Calculated properties

* Cd2 Cl7 K3 (I4/mmm), lattice parameters set to Rb<sub>3</sub>Cd<sub>2</sub>Cl<sub>7</sub> values: DFT-HSE06 theoretical band gap 3.8 eV
* white tin (tin): LAK theoretical band gap 0.0 eV; vs experiment: band gap 0 eV (a metal, no gap)
* MgSnF6 (Fm-3m), at 8 GPa: DFT-PBEsol lowest optical phonon at the zone centre (negative if imaginary) -110.8 cm⁻¹, mean electronic relative permittivity 1.984, long-wavelength refractive index (mean over directions) 1.408, birefringence (extraordinary less ordinary index) 0.000
* ordered Hg<sub>0.5</sub>Cd<sub>0.25</sub>Zn<sub>0.25</sub>Te (I-4): DFT-PBEsol lowest optical phonon at the zone centre (negative if imaginary) 25.71 cm⁻¹, mean lattice thermal conductivity at 300 K 1.702 W/(m K), lattice thermal conductivity across the c axis at 300 K 1.754 W/(m K), lattice thermal conductivity along the c axis at 300 K 1.599 W/(m K), mean lattice thermal conductivity at 300 K with a single isotope of each element 1.707 W/(m K)
* Li5AgCu4 (Cmmm), -2.25% uniaxial strain along [100]: DFT-HSE06 density of states within about 0.2 eV of the Fermi level 0.259 states/eV per atom, uniaxial stress, positive in tension -1.586 GPa
* Au2Cu2SnSb (I4mm): DFT (LDA) density of states within about 0.2 eV of the Fermi level 0.312 states/eV per atom
* Mg3 Nb2 (R-3m): PBEsol+DMFT largest lasting moment of a d shell in the paramagnet 0.201 μB, largest instantaneous moment of a d shell 1.787 μB, mass enhancement of the quasiparticles 1.129
* bct indium: DFT-HSE06 mean Fermi velocity 17.64 10⁵ m/s
* Mg1 Sb2 Sr2 (Cmc2<sub>1</sub>), -2.4% strain along the [001] axis, no transverse cell relaxation: DFT-PBEsol theoretical band gap 0.6 eV
* B4 C1 O4 (I-4): revTPSS (remark: doubtful: it includes the strain energy of another functional's geometry) formation energy -1.7 eV/atom
* Ti2TaAlC2 (P3m1): WC density of states within about 0.4 eV of the Fermi level 0.334 states/eV per atom
* SrGe4Se2S3 (Immm): DFT-PBEsol hole mass (harmonic mean over directions) 0.087 m_e
* Ir2 Mo5 Ti1 (P-4m2): DFT-r2SCAN theoretical band gap 0.0 eV
* C3 Ga2 Hf5 (R-3m): DFT-PBEsol density of states within about 0.2 eV of the Fermi level 0.237 states/eV per atom, shear modulus (Hill average) 120.2 GPa, Young's modulus (Hill average) 288.6 GPa, elastic constant C11 343.6 GPa, elastic constant C12 80.84 GPa, elastic constant C13 80.06 GPa
* epsilon-Ti2N (P42/mnm): DFT-PBEsol volume 12 Å³/atom; vs experiment: volume 12.37 Å³/atom (diffraction)
* ordered Cd<sub>0.2</sub>Mg<sub>0.8</sub>S<sub>0.8</sub>Se<sub>0.2</sub> (I-4m2): SCAN+rVV10 formation energy -1.5 eV/atom
* Ca1 O6 Pb2 Pt1 (Cmmm), +3% uniaxial deformation along [100]: MS-B86bl (remark: doubtful: the average over energy may be far from the value at the Fermi level itself, and can even change the other way) density of states within about 0.2 eV of the Fermi level 0.298 states/eV per atom
* Si2 Sn1 (Imma), -2.25% biaxial strain parallel to (001): DFT-r2SCAN longest distance from Sn to its first shell of neighbours 2.756 Å, strain normal to the (001) plane 1.989 %
* Ge1 Ir1 Li1 Zr1 (F-43m): vdW-DF-cx lowest optical phonon at the zone centre (negative if imaginary) 154.2 cm⁻¹
* ordered NbSe<sub>1.5</sub>Te<sub>0.5</sub> (P-6m2): r²SCAN+rVV10 lattice constant a 3.507 Å, lattice constant c 26.59 Å, density 6.456 g/cm³, mean distance to the nearest neighbour 2.653 Å
* MgZnLa4N4 (Cmmm): PET-OMAD-S (machine-learned potential) formation energy -1.0 eV/atom
* CaCdSi2N4 (I-4): PBEsol+U mean electronic relative permittivity 5.584, long-wavelength refractive index (mean over directions) 2.363, birefringence (extraordinary less ordinary index) -0.053
* Au1 Ba4 C2 Na1 O10 (I-42m), under 12 GPa pressure: DFT-r2SCAN volume 13 Å³/atom
* Mn1 Pd7 (Fm-3m), lattice parameters set to MnFe<sub>7</sub> values: DFT (LDA) net magnetic moment 0.6 μB/atom
* As1 P1 Se1 Te1 Zr2 (Cm): DFT-PBEsol highest zone-centre vibration of the computed cell 322.3 cm⁻¹, energy of mixing from Zr2As2TeSe and Zr2P2TeSe in the Imm2 structure 0.042 meV/atom
* TaZn5 (P-62m), on the lattice of TaAu5: DFT-r2SCAN density of states within about 0.2 eV of the Fermi level 0.781 states/eV per atom, Drude plasma energy (mean over directions) 4.355 eV, Drude plasma energy (in the basal plane) 3.898 eV, Drude plasma energy (along c) 5.147 eV, resistivity times mean free path, ρλ (mean over directions) 10.05 10⁻¹⁶ Ω m², resistivity times mean free path, ρλ (in the basal plane) 12.84 10⁻¹⁶ Ω m²
* hafnium nitride bromide (HfNBr) (P4/nmm): rVV10+U volume 20 Å³/atom; vs experiment: HfNBr (Pmmn): volume 21.12 Å³/atom (diffraction)
* InGa4P4Sb (R3m): PET-OMAD-S (machine-learned potential) bulk modulus 67 GPa
* ordered Mg<sub>0.25</sub>Cd<sub>0.25</sub>Zn<sub>0.5</sub>S (I-42m): DFT-PBEsol theoretical smallest direct gap 1.999 eV
* ordered In<sub>0.5</sub>Ga<sub>0.25</sub>Al<sub>0.25</sub>Sb<sub>0.5</sub>P<sub>0.5</sub> (P1): WC hole mass (harmonic mean over directions) 0.093 m_e
* Ta4MoC4 (I4/m): PET-MAD-S 1.6 (machine-learned potential) elastic constant C44 77.30 GPa, Poisson's ratio (Hill average) 0.303, longitudinal speed of sound in a polycrystal 5.355 km/s, transverse speed of sound in a polycrystal 2.846 km/s, elastic Debye temperature 415.2 K
* Ag1 Al1 Ti1 (P6<sub>3</sub>/mmc): EAM (force field) (remark: doubtful: it relaxed to a cell whose proportions differ from the given one's by over 8%) volume 18 Å³/atom